* MgZn2S3 (P3m1): DFT-PBEsol lattice parameter a 3.849 angstrom, c 9.480 angstrom, calculated density 3.429 g/cm^3, average nearest-neighbor distance 2.337 angstrom, shortest interatomic distance 2.318 angstrom
* Si<sub>6</sub>GeC<sub>5</sub> (P31m), Bi on the Si site (site 2 of 3), 16.7% Bi: PBE+D3 calculated width of the largest electronic gap close to E<sub>F</sub> 0.507 eV, calculated HOMO-LUMO energy gap ΔE<sub>HL</sub> 0.000 eV
* GeSb<sub>2</sub>Se<sub>4</sub> (R3m), atomically thin sheet, 1 layer: DFT (LDA) (remark: doubtful) CBM depth below vacuum 4.79 eV
* HfCoNiSi2 (I-4m2), (100) surface, 3.7 Å film: SevenNet-l3i5 (machine-learned potential) surface formation energy 1.85 J/m²
* SnO2 (P3221), (0001) surface, 10.4 Å film: DFT-PBE CBM depth below vacuum 5.59 eV; vs experimental value: SnO2 (P42/mnm): electron affinity = 4.8 eV
* ZrSiTe (P4/nmm), (100) surface, 9.2 Å film: DFT-PBEsol vacuum work function 4.43 eV
* Zn<sub>4</sub>CdSe<sub>5</sub>(100) surface (I-4m2), 4.0 Å film: DFT-PBEsol surface formation energy 0.33 J/m²
* Sr2Ni2SiGe (Pmm2), Fe substituting for Ni (next to 2 Ge and 1 Si), 12.5% Fe: DFT (r2SCAN) near-Fermi-level density of states (DOS, window half-width ≈ 0.4 eV) 0.714 states/eV per atom, spin polarization near E<sub>F</sub> 7.09 %, net μ<sub>spin</sub> per cell 1.019 μ_B, max. atomic spin moment m<sub>s</sub> 2.526 μ_B
* CrBr<sub>2</sub>Cl, atomically thin sheet: DFT-PBE max. atomic spin moment m<sub>s</sub> 2.724 μ_B
* PtPdS<sub>2</sub> (I4<sub>1</sub>22): PBE0 (remark: doubtful) calculated energy band gap 1.73 eV
* Ga<sub>2</sub>In<sub>4</sub>Se<sub>3</sub>S<sub>3</sub> (Cm): PBE+D3 calculated energy band gap 1.12 eV
* BiPd<sub>4</sub>Ba<sub>2</sub>As<sub>3</sub> (I4mm): DFT (r2SCAN) near-Fermi-level density of states (DOS, window half-width ≈ 0.4 eV) 0.514 states/eV per atom, mixing enthalpy with respect to P4/mmm BaPd<sub>2</sub>As<sub>2</sub> and P4/mmm BaPd<sub>2</sub>Bi<sub>2</sub> 20.09 meV/atom
* PbZr<sub>2</sub>SiO<sub>8</sub> (I-4m2): DFT-PBEsol electron effective mass m* 0.73 m_e
* HfSiO<sub>4</sub> (I4<sub>1</sub>/amd), neutral Si-site vacancy, 36-atom cell: DFT (r2SCAN) calculated width of the largest electronic gap close to E<sub>F</sub> 4.219 eV, calculated HOMO-LUMO energy gap ΔE<sub>HL</sub> 0.096 eV; vs experimental value: undoped HfSiO4 (amorphous): band gap = 6.0 eV
* Al<sub>2</sub>CuAg(100) surface (Imm2), 4.4 Å film: PET-MAD-S 1.6 (machine-learned potential) surface formation energy 1.28 J/m²
* NbTaC<sub>2</sub> (P-6m2): DFT (r2SCAN) mean atomic volume 11.6 A^3/atom
* Sc3Al2N5 (Immm): MACE-MPA-0 (machine-learned potential) (remark: without LO-TO splitting) ω<sub>max</sub>(Γ) 689 cm^-1
* Co2PdNi2 (I4mm), (110) surface, 7.1 Å film: DFT (r2SCAN) vacuum work function 4.73 eV
* zinc-blende SnGe, In on the Sn site, 6.25% In: DFT (r2SCAN) (remark: doubtful) near-Fermi-level density of states (DOS, window half-width ≈ 0.4 eV) 0.114 states/eV per atom
* MoSeTe (P-6m2), Al substituting for Mo (next to 6 Se), 1 in 8: rev-vdW-DF2 substitutional energy 2.20 eV
* HfScSi (P6<sub>3</sub>/mmc), neutral Sc-site vacancy, 36-atom cell, from the pure elements: DFT-PBEsol E<sub>f</sub> 1.90 eV
* Zn<sub>4</sub>SeS<sub>3</sub> (P-43m), neutral S-site vacancy, 32-atom cell, from the pure elements: DFT (LDA) (remark: doubtful: it includes the strain energy of another functional's geometry) E<sub>f</sub> 4.53 eV
* TiGeO<sub>4</sub>(010) surface (Cmmm), 6.5 Å film: DFT (r2SCAN) valence band maximum below the vacuum level 8.22 eV
* Al<sub>8</sub>Nb<sub>3</sub>(110) surface (C2/m), 3.5 Å film: DFT-PBE near-Fermi-level density of states (DOS, window half-width ≈ 0.2 eV) 0.574 states/eV per atom
* FeCl2 (R-3m), sheet, 2 layers: rev-vdW-DF2 cleavage energy E<sub>cl</sub> 0.24 J/m²
* B<sub>2</sub>NP (R3m): DFT-PBEsol elastic stiffness coefficient c<sub>44</sub> 180.9 GPa, Poisson's ratio from the Hill-averaged bulk and shear moduli 0.169, Vickers hardness H<sub>V</sub> from an empirical formula 28.61 GPa, longitudinal wave speed c<sub>L</sub> in a polycrystal 12.24 km s⁻¹, speed of sound (shear waves, polycrystal) 7.725 km s⁻¹, Debye temperature from elastic wave velocities 1230 K
* AlFe<sub>2</sub>V (Immm), Zn on the Fe site, under +2% of biaxial strain in the (110) plane, 25% Zn: DFT-PBE lattice parameter a 4.072 angstrom, unit-cell parameter b 4.125 angstrom, c 5.833 angstrom, doped-site bond distance d<sub>avg</sub>, averaged over the 8 nearest neighbours 2.541 angstrom, relative change in mean atomic volume 2.532 %
* ZrNbO<sub>4</sub> (P4/mmm): MACE-MPA-0 (machine-learned potential) mean atomic volume 11.0 A^3/atom
* Ga<sub>3</sub>InSe<sub>3</sub>S (P3m1), As on the Se site (site 1 of 3), 1 in 12: DFT (LDA) (remark: doubtful: the moment doesn't fit the electron count, so bands are partly filled on this k-mesh) net μ<sub>spin</sub> per cell 0.556 μ_B, max. atomic spin moment m<sub>s</sub> 0.045 μ_B
* Ga2AlP3 (P3m1), neutral Al-on-Ga antisite (site 3 of 4), 48-atom cell, from the pure elements: DFT-PBE (remark: doubtful: it includes the strain energy of another functional's geometry) E<sub>f</sub> -0.46 eV
* NbRu<sub>2</sub>TiO<sub>8</sub> (Cmmm), neutral interstitial H atom, 24-atom cell: DFT (r2SCAN) near-Fermi-level density of states (DOS, window half-width ≈ 0.4 eV) 0.314 states/eV per atom, spin polarization near E<sub>F</sub> -75.39 %, net μ<sub>spin</sub> per cell 4.999 μ_B, max. atomic spin moment m<sub>s</sub> 0.809 μ_B
* anatase HfO<sub>2</sub>: MACE-MPA-0 (machine-learned potential) mean atomic volume 14.2 A^3/atom; vs experimental value: HfO2 (P21/c): volume = 11.53 Å³/atom (diffraction)